## Ca3La2Ge5 (Cmcm, orthorhombic)
r²SCAN results
remark: the magnetic order is undecided
largest atom-resolved magnetic moment: 0.17 μB
spontaneous magnetization: 0.00 T
magnitude of the spin polarization at the Fermi level: 0.00 %
E(lowest non-FM order) − E(FM): -3.1 meV per magnetic atom

## FeTi15O32 (I-4m2, tetragonal)
r2SCAN+U results
remark: the magnetic order is undecided
largest atom-resolved magnetic moment: 3.39 μB
spontaneous magnetization: 0.08 T
E(lowest non-FM order) − E(FM): 0.0 meV per magnetic atom

## Zn26ZrSe27 (F-43m, cubic)
r2SCAN+rVV10 results
remark: the magnetic order is undecided
largest atom-resolved magnetic moment: 0.90 μB
spontaneous magnetization: 0.02 T

## Al3Mo7N12 (P312, trigonal)
r²SCAN results
largest atom-resolved magnetic moment: 1.40 μB
spontaneous magnetization: 0.00 T
E(lowest non-FM order) − E(FM): -44 meV per magnetic atom

## Ni8CoSn4Te8 (P63/mmc, hexagonal)
r²SCAN results
remark: the magnetic order is undecided
largest atom-resolved magnetic moment: 1.91 μB
spontaneous magnetization: 0.07 T
magnitude of the spin polarization at the Fermi level: 2 %

## GdBO3 (Pnma, orthorhombic)
r²SCAN results
remark: the magnetic order is undecided
largest atom-resolved magnetic moment: 6.88 μB
spontaneous magnetization: 0.00 T
E(lowest non-FM order) − E(FM): 0.0 meV per magnetic atom
lab value: GdBO3 (C2/c): saturation moment per atom = 1.32 μB (powder, 2 K, magnetisation saturated in 9 T)

## ThMn7Pt24 (P4/mmm, tetragonal)
r²SCAN results
remark: the magnetic order is undecided
largest atom-resolved magnetic moment: 4.11 μB
spontaneous magnetization: 0.09 T
magnitude of the spin polarization at the Fermi level: 5 %
E(lowest non-FM order) − E(FM): -68 meV per magnetic atom

## FePtB (Cmcm, orthorhombic)
r²SCAN results
remark: the magnetic order is undecided
largest atom-resolved magnetic moment: 2.54 μB
spontaneous magnetization: 0.00 T
magnitude of the spin polarization at the Fermi level: 0.00 %
E(lowest non-FM order) − E(FM): -3 meV per magnetic atom